According to r2SCAN+rVV10, ruthenium tetraphosphide (space group C222$_{1}$, orthorhombic) has a total magnetic moment per atom of 0.00 μB/atom. At the DFT-PBE level, Cl$_{6}$TaTl (space group C2/c, monoclinic) shows a computed band gap E$_{g}$ of 2.72 eV. According to hybrid DFT (HSE06), potassium aluminium sulfate (space group C2/m, monoclinic) has a V/N of 13.4 A^3/atom. In experiments on KAl(SO4)2 (P321), the volume is 12.72 Å³/atom (diffraction). At the DFT (r2SCAN) level, As$_{8}$Li$_{5}$Zr$_{6}$ (space group R$\bar{3}$m, rhombohedral) shows a ΔH$_{f}$ of -1.09 eV atom⁻¹. At the DFT (r2SCAN) level, GdMgZn$_{2}$ (space group Fm$\bar{3}$m, cubic) shows a shear modulus of elasticity of 40 GPa and a Young's modulus E of 100 GPa. According to r2SCAN+U, CrGaO$_{4}$V (space group Imma, orthorhombic) has a computed band gap E$_{g}$ of 0.76 eV. According to DFT-PBE, CeRhSb (space group Pnma, orthorhombic) has a mass density of 9.04 g/cm³, an E$_{compound}$ − E$_{competing}$ phases of -84 meV per atom, a cohesive energy of the solid of 5.23 eV atom⁻¹ and a density of states at the Fermi level of 0.70 per eV per atom. At the DFT-PBEsol level, Mn$_{2}$O$_{4}$Sr (space group Ama2, orthorhombic) shows a computed band gap E$_{g}$ of 1.12 eV. According to DFT (r2SCAN), α-KYW has a computed band gap E$_{g}$ of 4.12 eV. In experiments on it, the band gap is 4.3 eV (single crystal). According to DFT (r2SCAN), AsIMg$_{2}$ (space group R$\bar{3}$m, rhombohedral) has a computed smallest direct band-gap energy E$_{g}$,dir of 1.80 eV. At the r2SCAN+rVV10 level, Cl$_{3}$Cu (space group R$\bar{3}$, rhombohedral) shows a maximum local magnetic moment of 0.81 μB, a saturation magnetisation μ_0M_s of 0.27 T and a ferromagnetic stabilization energy relative to the lowest competing magnetic order of 2 meV per magnetic atom. According to DFT (r2SCAN), AsLi$_{3}$Mn$_{2}$Sn (space group Imma, orthorhombic) has a mass density of 4.30 g/cm³, an E$_{compound}$ − E$_{competing}$ phases of 59 meV per atom and a cohesive energy of the solid of 2.92 eV atom⁻¹. At the DFT (r2SCAN) level, BaCuSe$_{3}$Y (space group Cmcm, orthorhombic) (gap: HSE06, wavelength: 589, thickness: 500) shows a computed Kane energy at the minimum direct band gap of 0.00 eV. At the HSE06+D3 level, BaBi$_{2}$MgZn (space group P3m1, trigonal) shows a total magnetic moment per atom of 0.00 μB/atom. According to DFT-PBE, B$_{2}$Mg$_{3}$O$_{2}$ (space group R$\bar{3}$m, rhombohedral) has a shear modulus of elasticity of 104 GPa and a Young's modulus E of 253 GPa. At the DFT-PBE level, digold trioxide (space group Fdd2, orthorhombic) shows a ΔH$_{f}$ of -0.07 eV atom⁻¹. Experimentally, Au2O3 (Fdd2) has a formation enthalpy of -13 kJ/mol.